DFT results

r2SCAN gives the (101) surface of ZnGa2SiAs4 in I-42m a surface energy σ of 0.94 J/m². Boltzmann equation in the hybrid HSE06 predicts that orthorhombic AuKO2 in Pmmm, #47 (temperature: 300) has a direction-averaged lattice thermal conductivity κ_lat at 300 K from the HSE06 phonon BTE of 9.88 W/(m K), a HSE06 Boltzmann-transport lattice thermal conductivity κ_l along the poorest-conducting direction at 300 K of 1.54 W/(m K), a max/min LTC anisotropy at 300 K (DFT-HSE06 + BTE) of 17.07, a HSE06-BTE average phonon linewidth normalized by frequency at 300 K of 3.35 % and a relative coherence contribution to the lattice thermal conductivity at 300 K (BTE, HSE06) of 1.98 %. r2SCAN+rVV10 predicts that trigonal IrSb2Ta9 in P-3c1, #165 has a crystallographic density D_x of 16.08 g/cm3, a decomposition energy (negative if stable) of 64 meV per atom, a cohesive energy E_c of 7.59 eV per atom and a N(E_F) of 0.60 per eV per atom. r2SCAN predicts that tetragonal CoZr2 in I4/mcm, #140 has an elastic shear modulus of 29 GPa and an E of 81 GPa. r2SCAN gives rhombohedral Au3InO6 in R-3, #148 an E_form of -0.50 eV per atom. HSE06 predicts that Tl2Ge2O5 in Pbcn has an E_form of -1.37 eV per atom. PBEsol gives tetragonal Cs2Cu5LiSe6 in P4_2/nnm, #134 a compression modulus of 52 GPa. Boltzmann equation in the hybrid HSE06 predicts that orthorhombic MgSe2 in Pnnm, #58 (temperature: 300) has a direction-averaged lattice thermal conductivity κ_lat at 300 K from the HSE06 phonon BTE of 6.78 W/(m K), a HSE06 Boltzmann-transport lattice thermal conductivity κ_l along the poorest-conducting direction at 300 K of 5.50 W/(m K), a max/min LTC anisotropy at 300 K (DFT-HSE06 + BTE) of 1.52, a HSE06-BTE average phonon linewidth normalized by frequency at 300 K of 1.79 % and a relative coherence contribution to the lattice thermal conductivity at 300 K (BTE, HSE06) of 1.55 %. HSE06 predicts that orthorhombic Cs3STe3V in Pnma, #62 has a computed direct band gap of 1.75 eV. r2SCAN predicts that B2 CoGa in Pm-3m, #221 has a CIE 1976 a,b chroma of 6, a color coordinate L* of 74, a CIELAB a* of 0.00, a b* color value (+ yellow, − blue) of 6, a minimum plasma frequency over polarization directions of 3.57 eV and a ratio of the second-largest to the largest principal plasma energy of 1. r2SCAN gives monoclinic Bi3LuO6(010) surface in P2_1/c, #14 a surface energy σ of 0.60 J/m². r2SCAN predicts that rhombohedral HRe3(0001) surface in R-3c, #167 has a work function Φ of 4.75 eV. r2SCAN gives hexagonal Bi2In2PbSn in P-6m2, #187 a magnetization M of 0.00 μ_B/atom. r2SCAN+rVV10 predicts that trigonal OS3Si2 in P-31m, #162 has a magnetization M of 0.00 μ_B/atom. Boltzmann equation in r2SCAN+D4 predicts that epsilon-MoO3 (temperature: 300) has an average lattice thermal conductivity at 300 K from the Boltzmann transport equation with r2SCAN of 8.12 W/(m K), a minimum over directions of the lattice thermal conductivity (LTC) at 300 K using r²SCAN with a dispersion correction of 2.48 W/(m K), a ratio of largest to smallest principal lattice thermal conductivity at 300 K from the phonon Boltzmann equation at the r²SCAN level of 5.02, a mean phonon Γ/ω (r2SCAN+vdW, 300 K) of 2.1 % and a wave-like tunneling fraction of the lattice thermal conductivity at 300 K from the Boltzmann transport equation with r2SCAN of 3.05 %. r2SCAN+D4 gives hexagonal MoP in P-6m2, #187 a compression modulus of 236 GPa. When MoP (P-6m2) is measured, the bulk modulus is 213 GPa (WC-type hexagonal, powder, 300 K, high-pressure synchrotron XRD). r2SCAN gives tetragonal Ag2HgS4Sn in I-42m, #121 an elastic shear modulus of 14 GPa and an E of 39 GPa. r2SCAN+U gives rhombohedral Be2Mn3O8 in R-3m, #166 a crystallographic density D_x of 4.54 g/cm3 and a decomposition energy (negative if stable) of 127 meV per atom. r2SCAN gives HfSnO4 in C2/c an E_form of -2.76 eV per atom. strained cells' levels (r2SCAN, without spin-orbit coupling) predicts that orthorhombic As2MgSe2Te2 in Pnma, #62 has an electron deformation potential of 2.4 eV. r2SCAN predicts that the (01-12) surface of Ni4InO8 in R-3m has a surface energy σ of 0.89 J/m². r2SCAN predicts that cubic K2O3Sn2(100) surface has a surface energy σ of 0.54 J/m². r2SCAN+U gives monoclinic F2Ni4O8PV in Cc, #9 a compression modulus of 126 GPa. r2SCAN predicts that orthorhombic RuTcY(001) surface in Imma, #74 has a surface energy σ of 2.04 J/m².